DFT results

When Bi2 Mn1 Ni1 (P-3m1) is calculated with PBE, the density is 10.16 g/cm3, the average nearest-neighbour interatomic distance is 2.741 Å, the length of lattice vector a is 4.314 Å, the length of lattice vector c is 5.390 Å and the average distance from the Bi site to its 6 nearest neighbors is 2.833 Å.
When cubic perovskite SrTaO3 (Pm-3m) is calculated with PBEsol, the density is 8.069 g/cm3, the average nearest-neighbour interatomic distance is 2.179 Å, the length of lattice vector a is 4.024 Å and the average distance from the Ta site to its 6 nearest neighbors is 2.012 Å. Experiment gives SrTaO3 (Pm-3m) a = 4.05 Å (film, 74 nm, FFT of cross-sectional TEM image).
We ran PBE+D3(BJ) on Mo2 O11 Ta2 (R-3m) (under 8 GPa) and found that its density is 6.133 g/cm3, its average nearest-neighbour interatomic distance is 1.799 Å, its shortest bond length from O to its first coordination sphere is 1.700 Å, its largest O–ligand distance in the first coordination shell is 1.897 Å and its (V − V0)/V0 is -16.11 %.
When TiSeN2S (I-4m2) is calculated with PBEsol, the density is 4.407 g/cm3, the average nearest-neighbour interatomic distance is 2.069 Å, the length of lattice vector a is 3.514 Å, the length of lattice vector c is 11.41 Å and the average distance from the Ti site to its 4 nearest neighbors is 1.957 Å.
We ran PBE on Co3 Fe1 Hf1 Ni3 (P4mm) and found that its density is 10.04 g/cm3, its average nearest-neighbour interatomic distance is 2.509 Å, its length of lattice vector a is 3.664 Å, its length of lattice vector c is 7.239 Å and its average distance from the Hf site to its 12 nearest neighbors is 2.638 Å.
We ran PBE+D3(BJ) on Al1 Au1 Br4 (Cmmm) and found that its density is 5.482 g/cm3, its average nearest-neighbour interatomic distance is 2.551 Å, its length of lattice vector a is 8.794 Å, its b-axis length is 9.878 Å, its length of lattice vector c is 3.791 Å and its average distance from the Au site to its 4 nearest neighbors is 2.685 Å.
When C3 Si1 (R3m) is calculated with PBE, the density is 3.250 g/cm3, the average nearest-neighbour interatomic distance is 1.649 Å, the length of lattice vector a is 2.839 Å, the length of lattice vector c is 14.08 Å and the average distance from the C site to its 4 nearest neighbors is 1.724 Å.
We ran PBEsol on Ga1 N2 Y1 (R-3m) and found that its density is 6.564 g/cm3, its average nearest-neighbour interatomic distance is 2.249 Å, its length of lattice vector a is 3.277 Å, its length of lattice vector c is 15.23 Å and its average distance from the Y site to its 6 nearest neighbors is 2.343 Å.
We ran PBEsol on stumpflite (PtSb) and found that its density is 12.79 g/cm3, its average nearest-neighbour interatomic distance is 2.751 Å, its length of lattice vector a is 4.166 Å, its length of lattice vector c is 5.471 Å and its average distance from the Pt site to its 8 nearest neighbors is 2.759 Å. When it is measured, a = 4.13 Å (NiAs type, X-ray diffraction).
When Cu6 Pd1 Sn1 (P4/mmm) is calculated with PBE, the density is 9.127 g/cm3, the average nearest-neighbour interatomic distance is 2.643 Å, the length of lattice vector a is 3.882 Å, the length of lattice vector c is 7.322 Å and the average distance from the Pd site to its 12 nearest neighbors is 2.660 Å.
When Zn2SSe (P-4m2) (at 3 GPa) is calculated with PBE, the density is 4.798 g/cm3, the average nearest-neighbour interatomic distance is 2.365 Å and the smallest separation between any zinc atom and another atom is 2.344 Å.
We ran LDA on WN (P63mc) and found that its density is 16.63 g/cm3, its average nearest-neighbour interatomic distance is 2.146 Å, its length of lattice vector a is 5.650 Å, its length of lattice vector c is 5.714 Å and its average distance from the W site to its 6 nearest neighbors is 2.170 Å. In the lab, WN (phase not stated) shows a density of 15940 kg/m³.
When zinc-blende SnGe is calculated with PBEsol, the density is 5.565 g/cm3, the average nearest-neighbour interatomic distance is 2.647 Å, the length of lattice vector a is 6.113 Å and the smallest separation between any tin atom and another atom is 2.647 Å.
We ran rVV10 on WMoSe4 (P-6m2) and found that its density is 7.719 g/cm3, its average nearest-neighbour interatomic distance is 2.571 Å, its length of lattice vector a is 3.354 Å, its length of lattice vector c is 13.15 Å and its average distance from the Se site to its 3 nearest neighbors is 2.571 Å.
When B4 P1 Sb3 (P-43m) is calculated with PBE, the density is 5.523 g/cm3, the average nearest-neighbour interatomic distance is 2.123 Å, the length of lattice vector a is 5.094 Å and the average distance from the B site to its 4 nearest neighbors is 2.210 Å.
We ran PBE+D3(BJ) on Hf3 S8 V1 (P2/m) and found that its density is 5.723 g/cm3, its average nearest-neighbour interatomic distance is 2.481 Å, its length of lattice vector a is 6.110 Å, its b-axis length is 3.521 Å, its length of lattice vector c is 11.37 Å and its conventional-cell β is 90.07 deg.
When LuInTe2 (I4/mcm) is calculated with PBEsol, the density is 7.305 g/cm3, the average nearest-neighbour interatomic distance is 3.061 Å, the length of lattice vector a is 8.117 Å, the length of lattice vector c is 7.521 Å and the average distance from the In site to its 14 nearest neighbors is 3.691 Å.
When N2 V1 Zr1 (P-6m2) is calculated with PBE, the density is 6.818 g/cm3, the average nearest-neighbour interatomic distance is 2.152 Å, the length of lattice vector a is 2.985 Å, the length of lattice vector c is 5.373 Å and the average distance from the V site to its 6 nearest neighbors is 2.117 Å.
When CsCl-type LuIr (biaxially strained by +0.5% in the (001) plane) is calculated with r2SCAN, the density is 16.23 g/cm3, the average nearest-neighbour interatomic distance is 2.900 Å, the shortest bond length from Ir to its first coordination sphere is 2.900 Å, the largest Ir–ligand distance in the first coordination shell is 2.900 Å and the strain component in the direction normal to (001) is -0.399 %.
We ran PBE on ThCr2Si2-type BaPd2As2 and found that its density is 7.627 g/cm3, its average nearest-neighbour interatomic distance is 2.769 Å, its length of lattice vector a is 4.523 Å, its length of lattice vector c is 10.64 Å and its average distance from the Ba site to its 16 nearest neighbors is 3.492 Å. Measurements on it find a = 4.489, c = 10.322 Å (ThCr2Si2-type tetragonal, single crystal, 300 K, powder X-ray diffraction).
When Ca6AuIn (C2/m) is calculated with PBE, the density is 3.350 g/cm3, the average nearest-neighbour interatomic distance is 3.161 Å, the length of lattice vector a is 12.55 Å, the b-axis length is 5.695 Å, the length of lattice vector c is 8.075 Å and the conventional-cell β is 108.5 deg.
We ran r2SCAN on rutile tungsten dioxide (P42/mnm) and found that its density is 10.77 g/cm3, its average nearest-neighbour interatomic distance is 1.971 Å, its length of lattice vector a is 4.978 Å, its length of lattice vector c is 2.687 Å and its average distance from the W site to its 6 nearest neighbors is 2.024 Å. As measured, WO2 (monoclinic, P21/c) has a density of 10.82 g/cm³ (X-ray density).
When Hf1 S8 Sn3 (R-3m) is calculated with PBEsol, the density is 4.767 g/cm3, the average nearest-neighbour interatomic distance is 2.556 Å, the length of lattice vector a is 7.328 Å, the length of lattice vector c is 17.78 Å and the average distance from the Hf site to its 6 nearest neighbors is 2.550 Å.
When Co2 La2 O3 Se2 (I4/mmm) (AFM stacking of FM (101) layers) is calculated with PBEsol, the density is 7.191 g/cm3 and the average nearest-neighbour interatomic distance is 2.270 Å.